{"compound": "AuInCl4", "space_group": "C2/m", "system": "at 0.5 GPa", "method": "DFT-HSE06", "computed bandgap [eV]": 2.23}
{"compound": "rutile germanium dioxide", "space_group": "#136", "system": "under biaxial strain of -0.8% in the (001) plane", "method": "DFT (LDA)", "remark": "doubtful", "computed bandgap [eV]": 2.07, "experiment": "unstrained GeO2 (rutile, P42/mnm): band gap = 4.68 eV (10 K, optical absorption)"}